crystal & space group & case & theory & remark & result & lab value \\
\hline
CdCu2O4Sn & C2/m, #12 & (001)-plane biaxial strain: -2% & PET-MAD-S 1.6 (machine-learned potential) & - & volume per atom 14 Å³/atom & - \\
Mg5O7Zn2 & R-3m, #166 & - & PBEsol & - & volume per atom 9 Å³/atom & - \\
AlAs2GaIn2P2 & Pm, #6 & - & GW (G0W0@PBE) & - & theoretical VBM–CBM gap 1.0 eV & - \\
Al2C2Hf3Ti & P-3m1, #164 & (0001)-plane biaxial strain: +0.75% & r²SCAN & - & lattice strain perpendicular to the (0001) planes -0.352 % & - \\
Sc2GaAlO6 & P-6m2 & - & PBE & doubtful: it includes the strain energy of another functional's geometry & ΔEf -2.9 eV per atom & - \\
HgS & P6_3mc, #186 & - & Stillinger-Weber (force field) & - & volume per atom 25 Å³/atom & HgS (F-43m): volume = 25.05 Å³/atom (diffraction) \\
CsAu & Pm-3m & - & LAK & without LO-TO splitting & highest Γ-point phonon frequency 55 1/cm & - \\
CoFePt2 & P4/mmm, #123 & - & revTPSS & - & magnetic moment per atom 1.4 μ_B/atom & - \\
Rb2K2PCl & R-3m & - & PBE & - & lattice parameter a 5.852 Å; cell parameter along the c axis 25.99 Å; mass per unit volume 2.040 g/cm³; mean nearest-neighbour distance 3.278 Å & - \\
Fe2Ni & I4/mmm, #139 & - & PBE & - & volume per atom 11 Å³/atom & - \\
AlCu2Ni & F-43m, #216 & at a pressure of 1.5 GPa & PET-MAD-S 1.6 (machine-learned potential) & - & lowest ω_opt(Γ) (< 0 if imaginary) 179.2 1/cm & - \\
ordered Hf0.5Ti0.5O2 & Pc, #7 & -1.5% axial strain in the [001] direction & PBEsol & - & E(ε) − E(0) 2.512 meV per atom; longitudinal stress in uniaxial tension (+) or compression (−) -4.839 GPa & - \\
Ga3Al3P5As & Pmm2 & - & PET-MAD-S 1.6 (machine-learned potential) & - & ΔEf -0.6 eV per atom & - \\
Al3As2Sb & I-4m2 & -1% biaxial strain in the (001) plane & PBEsol & doubtful & average electronic part of the relative permittivity 10.86; directionally averaged long-wavelength refractive index 3.295 & - \\
O2SeSr3 & P-3m1, #164 & - & MACE-MPA-0+D3(BJ) (machine-learned potential) & - & lowest ω_opt(Γ) (< 0 if imaginary) 74.55 1/cm & - \\
BiNbC2 & P63mc & - & PBE+D3(BJ) & - & volume per atom 18 Å³/atom & - \\